formula & symmetry & measured & functional & atomic volume [Å³ per atom] \\
\hline
CaGeTe2 & P4/mmm, no. 123 & - & DFT-HSE06 & 30 \\
Dy5Mg2 & I4/mmm, no. 139 & - & DFT-PBEsol & 28 \\
BaThCd4 & P6/mmm & - & DFT-r2SCAN & 30 \\
Hg3S2Se & Cc, no. 9 & - & DFT-HSE06 & 27 \\
Al2EuS4 & Cccm, no. 66 & - & DFT-r2SCAN & 23 \\
3R-AgInO2 & - & volume = 14.63 Å³/atom (diffraction) & r²SCAN+rVV10 & 15 \\
Bi2NiO6 & P42/mnm, no. 136 & - & DFT-HSE06 & 12 \\
GaNaSe4Zn2 & I-42m, no. 121 & - & DFT-r2SCAN & 25 \\
Bi4Sr3Zn2 & C2/m, no. 12 & - & DFT-r2SCAN & 32 \\
L10 CuAu & P4/mmm & volume = 14.39 Å³/atom (diffraction) & DFT-r2SCAN & 15 \\
Cd2OTe & I-42d & - & DFT-HSE06 & 24 \\
Bi2TeY3 & Immm, no. 71 & - & r²SCAN+rVV10 & 30 \\
BaO9V4 & P4/n, no. 85 & BaO9V4 (P2/c): volume = 11.67 Å³/atom (150 K, diffraction) & r²SCANh & 15 \\
O4SnZr & P2/c, no. 13 & - & PBE0 & 12 \\
Ga3Sb3Ti10 & Fmm2, no. 42 & - & DFT-r2SCAN & 17 \\
Mg3Fe4V6O24 & P-1 & - & r²SCAN+U & 12 \\
Ba2Cu2LaO8Ta & P4/mmm, no. 123 & volume = 13.55 Å³/atom (diffraction) & DFT-r2SCAN & 14 \\
Ag2Ga2TeS3 & C2 & - & DFT-r2SCAN & 24 \\
Zr6CN3 & R3 & - & vdW-DF-cx & 14 \\
Bi3ScS6 & P21/m & - & DFT-r2SCAN & 24 \\
I2SeTh2 & R-3m, no. 166 & - & rev-vdW-DF2 & 33 \\
Al2SiTe & Pna21, no. 33 & - & DFT-r2SCAN & 26 \\
Mn2O5V & C2/c, no. 15 & - & r²SCAN+U & 12 \\
Ni2O4Ti & Fd-3m, no. 227 & - & DFT-r2SCAN & 10 \\